First-principles data

Na₄SeSO₈ in F222 / r2SCAN+D3(BJ)-ATM (remark: doubtful: it includes the strain energy of another functional's geometry) / ΔHf: -1.76 eV atom⁻¹
HfZrO₄ in P2₁/c / SevenNet-0+D3(BJ) (machine-learned potential) / ΔHf: -3.50 eV atom⁻¹
WMoSe2Te2 in Pm, sheet, 1 layer / DFT-LDA (remark: doubtful: it includes the strain energy of another functional's geometry) / ΔHf: -0.28 eV atom⁻¹
Ta₂Nb₄CN₂ in C2 / r2SCAN meta-GGA / ΔHf: -0.94 eV atom⁻¹
rock-salt ZnO / SevenNet-0 (machine-learned potential) / ΔHf: -1.34 eV atom⁻¹ [observed: ZnO (zincite, P63mc): formation enthalpy -348.28 kJ/mol (298 K)]
Nb4As3N in C2 / PET-MAD-S 1.6 (machine-learned potential) / ΔHf: -0.63 eV atom⁻¹
PdSi in P2₁3 / DFT (PBEsol) (remark: doubtful: it includes the strain energy of another functional's geometry) / ΔHf: -0.44 eV atom⁻¹ [observed: PdSi (Pnma): formation enthalpy -57.8 kJ/mol, or -0.3 eV/atom]
CaHfIrZn in F-43m / DFT (PBEsol) / ΔHf: -0.31 eV atom⁻¹
Ni₄Si₃Ge in Pm / DFT (PBEsol) (remark: doubtful: it includes the strain energy of another functional's geometry) / ΔHf: -0.52 eV atom⁻¹
Li9Sb2As in Cmcm / AM05 / ΔHf: -0.62 eV atom⁻¹
WMoO₄ in Cmmm / DFT (PBE) / ΔHf: -1.89 eV atom⁻¹
GeSi₂ in P3m1 / DFT (PBEsol) / ΔHf: 0.02 eV atom⁻¹
HfZr5N8 in R-3m / DFT-LDA (remark: doubtful: it includes the strain energy of another functional's geometry) / ΔHf: -1.88 eV atom⁻¹
wittichenite Cu₃BiS₃ / revPBE+D3(BJ) (remark: doubtful: it includes the strain energy of another functional's geometry) / ΔHf: -0.19 eV atom⁻¹ [observed: formation enthalpy -210 kJ/mol, or -0.311 eV per atom (at 298 K, by electromotive force measurements)]
Cs₄HfZrI₈Br₄ in C2/m / PET-OMat-S+D3(BJ) (machine-learned potential) / ΔHf: -1.71 eV atom⁻¹
W₃O₈ in Cmmm / DFT (PBEsol) (remark: doubtful: it includes the strain energy of another functional's geometry) / ΔHf: -2.13 eV atom⁻¹ [observed: W3O8 (phase not stated): formation enthalpy -2232.2 kJ/mol (298 K)]
Sb₄Se₃SI₄ in Pm / PBE+D3(BJ) / ΔHf: -0.49 eV atom⁻¹
MnFeS₂O₈ in C2/m / revTPSS (remark: doubtful: it includes the strain energy of another functional's geometry) / ΔHf: -1.31 eV atom⁻¹
Sb₃GaSe₄Te₂ in Cm / rev-vdW-DF2 / ΔHf: -0.23 eV atom⁻¹
InSbSeTe₂ in R3m, two-dimensional structure, layer count 1 / PBE+D3(BJ) / ΔHf: -0.13 eV atom⁻¹
In3Se2S in Cm / PET-OMAD-S+D3(BJ) (machine-learned potential) / ΔHf: -0.48 eV atom⁻¹
PbCdSSe in R3m / DFT (PBE) / ΔHf: -0.52 eV atom⁻¹
Al4As3P in Cm / DFT (PBEsol) / ΔHf: -0.46 eV atom⁻¹
Cd₃ZnTe₂Se₂ in Amm2 / DFT (PBEsol) / ΔHf: -0.46 eV atom⁻¹